Simulation summary

When monoclinic ordered GeSe0.5Te0.5 [P2_1/m] is calculated with DFT (LDA), the V/N is 23.3 Å3/atom.
We ran DFT (PBEsol) on beta-Ag2Te [P21/c] and found that its V/N is 21.8 Å3/atom. Measurements on it find a volume of 22.58 Å³/atom (295 K, diffraction).